{"compound": "ZrNb2Se6", "space_group": "C2/m", "method": "rVV10", "volume per atom [Å³ per atom]": 24}
{"compound": "Al3Pd2Hf3", "space_group": "P-62m", "system": "-1% axial strain in the [1-100] direction", "method": "HSE", "volume per atom [Å³ per atom]": 18}
{"compound": "SnNbSe4", "space_group": "C2/m", "method": "DFT-LDA", "calculated E_gap [eV]": 0.0}
{"compound": "Mg5Y", "space_group": "C2/m", "method": "HSE", "calculated E_gap [eV]": 0.0}
{"compound": "ordered Mg0.5Hg0.25Zn0.25S", "space_group": "Cm", "system": "biaxially strained by -3% in the (010) plane", "method": "HSE", "calculated direct gap Eg,dir [eV]": 2.517, "median photon energy of the optical transitions [eV]": 7.573, "total energy per atom referenced to zero strain [meV per atom]": 13.43, "average in-plane stress (tensile positive) [GPa]": -3.063}
{"compound": "FeNi5", "space_group": "P-62m", "system": "on the lattice of PdNi5", "method": "MS-B86bl", "near-Fermi-level density of states (DOS, window half-width ≈ 0.2 eV) [states/eV per atom]": 0.947, "near-EF spin polarization [%]": -65.64, "maximum local spin moment [Bohr magnetons]": 3.055}
{"compound": "BiCuLi2S4", "space_group": "Pc", "method": "mTASK", "calculated direct gap Eg,dir [eV]": 0.518}
{"compound": "Sc5RbTe8", "space_group": "C2/m", "system": "-1% axial strain in the [100] direction", "method": "GGA-PBEsol", "total energy per atom referenced to zero strain [meV per atom]": 0.432, "uniaxial stress (tension positive) [GPa]": -0.431}
{"compound": "FeTe (iron telluride)", "space_group": "Fm-3m", "system": "with the lattice vectors of GaTe", "experiment": "unstrained FeTe (P4/nmm): ordered moment 2 μB (for Fe, approximate value, slight excess Fe, neutron diffraction)", "method": "GGA-PBEsol", "near-Fermi-level density of states (DOS, window half-width ≈ 0.2 eV) [states/eV per atom]": 2.761, "mean Fermi velocity ⟨vF⟩ [10⁵ m/s]": 1.763, "near-EF spin polarization [%]": -79.88, "maximum local spin moment [Bohr magnetons]": 3.218}
{"compound": "Sr6IrO", "space_group": "P-31m", "method": "HSE", "near-Fermi-level density of states (DOS, window half-width ≈ 0.2 eV) [states/eV per atom]": 0.558}
{"compound": "Ga2CuIr2FeTi2", "space_group": "P-4m2", "system": "-1.5% (001) biaxial strain, out-of-plane dimension fixed", "method": "AM05", "net spin moment [μB per atom]": 0.0}
{"compound": "Cs2InBiBr6", "space_group": "Fm-3m", "system": "+1% biaxial strain in the (001) plane", "method": "HSE", "ρ [g cm⁻³]": 4.131, "average nearest-neighbour interatomic distance [Å]": 3.158, "shortest bond length from Bi to its first coordination sphere [Å]": 2.855, "distance from Bi to its farthest first-shell neighbor [Å]": 2.869, "perpendicular strain ε⊥ along the (001) normal [%]": -0.233}
{"compound": "Na2AgAuS2", "space_group": "P-6m2", "method": "r²SCAN", "ρ [g cm⁻³]": 5.583, "average nearest-neighbour interatomic distance [Å]": 2.690, "lattice parameter a [Å]": 4.272, "c-axis length [Å]": 7.808, "average of the 3 shortest interatomic distances from the S site [Å]": 2.466}
{"compound": "SiAs (silicon arsenide)", "space_group": "Pnnm", "system": "at a pressure of 8 GPa", "method": "HSEsol", "near-Fermi-level density of states (DOS, window half-width ≈ 0.2 eV) [states/eV per atom]": 0.118}
{"compound": "Bi3SbS2Te4", "space_group": "R3m", "system": "-2.4% biaxial strain in the (0001) plane", "method": "r2SCAN+D3(BJ)", "total energy per atom referenced to zero strain [meV per atom]": 9.712, "average in-plane stress (tensile positive) [GPa]": -2.118}
{"compound": "NbIrPb", "space_group": "F-43m", "method": "DFT-LDA", "Poisson's ratio νH in the Hill approximation": 0.353, "longitudinal acoustic velocity (polycrystalline average) [km s⁻¹]": 4.398, "transverse wave speed cT in a polycrystalline solid [km s⁻¹]": 2.095, "Debye temperature derived from elastic moduli [K]": 259.1}
{"compound": "Co5W", "space_group": "Cmmm", "method": "HISS", "remark": "doubtful: the cell isn't fully relaxed", "net spin moment [μB per atom]": 1.5}
{"compound": "AuYO2", "space_group": "R-3m", "method": "SevenNet-l3i5 (machine-learned potential)", "volume per atom [Å³ per atom]": 17}
{"compound": "Sc2HfAs3", "space_group": "I4/mmm", "method": "SCAN+rVV10", "formation energy per atom [eV atom⁻¹]": -1.4}
{"compound": "anatase titanium dioxide", "space_group": "I41/amd", "system": "biaxially strained by -2% in the (001) plane", "experiment": "unstrained TiO2 (I41/amd): volume 11.37 Å³/atom (298 K, diffraction)", "method": "WC", "volume per atom [Å³ per atom]": 11}
{"compound": "ZnCd3S4", "space_group": "Pm", "method": "r²SCAN", "formation energy per atom [eV atom⁻¹]": -0.8}
{"compound": "TaOBr2I", "space_group": "C2/m", "method": "MACE-MPA-0+D3(BJ) (machine-learned potential)", "bulk modulus K [GPa]": 25}
{"compound": "CdO (cadmium oxide)", "space_group": "Fm-3m", "system": "biaxially strained by +1% in the (001) plane", "method": "GGA-PBEsol", "near-Fermi-level density of states (DOS, window half-width ≈ 0.2 eV) [states/eV per atom]": 0.198, "mean Fermi velocity ⟨vF⟩ [10⁵ m/s]": 2.318, "total energy per atom referenced to zero strain [meV per atom]": 1.516, "average in-plane stress (tensile positive) [GPa]": 1.945}
{"compound": "chalcostibite copper antimony disulfide", "system": "at a pressure of 4.5 GPa", "method": "GGA-PBEsol", "orientationally averaged effective hole mass (harmonic average) [m_e]": 2.023}
{"compound": "Cu4CoNb", "space_group": "F-43m", "method": "HSE", "remark": "doubtful: a missing or small moment may come from starting with too little spin, or none", "near-Fermi-level density of states (DOS, window half-width ≈ 0.2 eV) [states/eV per atom]": 0.158, "isotropic shear modulus μ (Hill approximation) [GPa]": 52.71, "polycrystalline Young's modulus (Hill) [GPa]": 144.0, "elastic stiffness constant C11 [GPa]": 293.8, "elastic stiffness constant C12 [GPa]": 121.2, "elastic stiffness constant C44 [GPa]": 37.46}
{"compound": "PtTi5", "space_group": "Cmmm", "system": "+3% axial strain in the [010] direction", "method": "r²SCAN", "lattice parameter a [Å]": 4.364, "b [Å]": 14.18, "c-axis length [Å]": 3.227, "ρ [g cm⁻³]": 7.226, "average nearest-neighbour interatomic distance [Å]": 2.726, "shortest bond length from Ti to its first coordination sphere [Å]": 2.713}
{"compound": "NbLuN2", "space_group": "P63/mmc", "method": "r²SCAN", "bulk modulus K [GPa]": 260}
{"compound": "CrNb3ZrN5", "space_group": "Imm2", "method": "PET-OMat-S (machine-learned potential)", "volume per atom [Å³ per atom]": 11}
{"compound": "Bi2TeO6", "space_group": "Cmce", "method": "TPSS", "volume per atom [Å³ per atom]": 14}
{"compound": "Zn2Cd4S3Te3", "space_group": "Cm", "system": "biaxially strained by +0.5% in the (001) plane", "method": "Stillinger-Weber (force field)", "total energy per atom referenced to zero strain [meV per atom]": 0.463, "average in-plane stress (tensile positive) [GPa]": 0.542}
{"compound": "Zn2Cd2S2SeTe", "space_group": "Amm2", "method": "r²SCAN", "CBM effective mass [m_e]": 0.13}
{"compound": "LiRh7", "space_group": "Fm-3m", "method": "BLYP", "formation energy per atom [eV atom⁻¹]": -0.1}